RuBiO4 (space group Cmcm) | DFT-r2SCAN | lattice parameter along the a axis 3.836 Å | lattice constant b 14.75 Å | unit cell dimension c 5.517 Å | ρ 7.957 g/cm³ | average distance from each atom to its closest neighbor 1.984 Å | average bond length from Ru to its 6 closest atoms 1.926 Å
NiLaGe (space group P4/nmm) | DFT-r2SCAN | lattice parameter along the a axis 4.271 Å | unit cell dimension c 6.882 Å | ρ 7.147 g/cm³ | average distance from each atom to its closest neighbor 2.641 Å | minimum interatomic distance 2.469 Å
CaGeN (space group P4/nmm), neutral Ge monovacancy (V_Ge), 24-atom supercell, elemental reference states | DFT (LDA) (remark: doubtful: it includes the strain energy of another functional's geometry) | formation energy E_f 2.06 eV
AlGa4N2As3 (space group R3m), neutral N monovacancy (V_N) (next to 4 Ga), supercell size: 30 atoms | DFT-PBEsol (remark: doubtful: it relaxed to a cell whose proportions differ from the given one's by over 8%) | density of states N(E) averaged over approximately EF ± 0.4 eV 0.212 states/eV per atom
FeAsO4 (space group C2) | SCAN+rVV10 | calculated largest energy gap near the Fermi level 2.479 eV | calculated HOMO-LUMO gap 2.479 eV
Zr6GeSb2 (space group P31m), neutral Zr on the Sb site (Zr_Sb), supercell size: 27 atoms | OFR2 | density of states N(E) averaged over approximately EF ± 0.4 eV 0.723 states/eV per atom
chalcopyrite zinc tin diarsenide, Mn substituting for Zn (Mn_Zn), 1 out of 8 | DFT-r2SCAN | total spin moment ms of the cell 5 μB | maximum local spin moment 4.287 μB
anorpiment (As2S3) (space group P-1), Pb substituting for As (site 1 of 4), 1 in 16 | rVV10 | lattice parameter along the a axis 5.924 Å | lattice constant b 8.787 Å | unit cell dimension c 10.27 Å | avg. dopant–NN distance (3 neighbors) 2.746 Å | relative change in mean atomic volume 0.679 %
hexagonal perovskite barium nickel trioxide, Ir substituting for Ni (Ir_Ni), 1 out of 6 | DFT-r2SCAN | lattice parameter along the a axis 5.663 Å | unit cell dimension c 4.867 Å | avg. dopant–NN distance (6 neighbors) 2.003 Å | relative change in mean atomic volume 2.247 %
SnH2F2 (space group P21), Ga substituting for Sn (Ga_Sn), 1 out of 6 | optPBE-vdW | total spin moment ms of the cell 1 μB
Cu3CaSiGe3O12 (space group R-3) | DFT (LDA) | maximum local spin moment 0.579 μB
tetragonal BaO2 (space group I4/mmm) | SevenNet-l3i5+D3(BJ) (machine-learned potential) | cell volume per atom 16.9 Å^3/atom; vs measured: volume = 16.33 Å³/atom (diffraction)
Zn2Cd3MgO6 (space group Cm), Mn substituting for Zn (Mn_Zn) (site 1 of 2), 1 out of 4 | DFT-HSE06 | calculated HOMO-LUMO gap 1.116 eV | total spin moment ms of the cell 5 μB | maximum local spin moment 4.242 μB
tungsten monoboride (WB) (space group C2/c), In substituting for W (In_W), 1 out of 14 | DFT (LDA) | density of states N(E) averaged over approximately EF ± 0.4 eV 0.380 states/eV per atom
Ti2ZrMoSe6S2 (space group C2) | DFT-HSE06 (remark: doubtful: it includes the strain energy of another functional's geometry) | E_form -1.15 eV atom⁻¹
calcium metagermanate perovskite (space group Pnma), (001) surface, 7.9 Å thick layer | SCAN+rVV10 | VBM depth below vacuum 6.43 eV
lithium hexahydridoplatinate(IV) (Li2PtH6) (space group Fm-3m), (111) surface, 3.8 Å thick layer | DFT-r2SCAN | EA 2.24 eV
RhMoZr2 (space group P4/mmm), neutral Zr on the Rh site (Zr_Rh), supercell size: 32 atoms | DFT-r2SCAN | average outward movement of the atoms coordinating the defect site 0.089 Å | largest displacement magnitude among host-lattice atoms 0.125 Å
BaMg2PtAu (space group I4mm) | PET-MAD-S 1.6 (machine-learned potential) | cell volume per atom 23.9 Å^3/atom
hexagonal tantalum heminitride (space group P-31m), Ge substituting for Ta (Ge_Ta), 1 out of 18 | DFT-r2SCAN | substitution energy 3.35 eV
alpha-HGaO2, (010) surface, 7.4 Å thick layer | rev-vdW-DF2 (remark: doubtful: it includes the strain energy of another functional's geometry) | γ_surf 1.45 J m-2
Zn8S5Te3 (space group P3m1) | SCAN+rVV10 | calculated largest energy gap near the Fermi level 0.510 eV | calculated HOMO-LUMO gap 0.510 eV
YCaS2 (space group P63/mmc) | SevenNet-0 (machine-learned potential) | stiffness matrix element C44 34.27 GPa | Poisson's ratio (Hill) 0.298 | polycrystalline longitudinal sound velocity 5.607 km/s | isotropic aggregate VS 3.008 km/s | Debye temperature from elastic constants 353.3 K
FeYF6 (space group Fm-3m), (110) surface, 8.7 Å thick layer | DFT-r2SCAN | work function 6.60 eV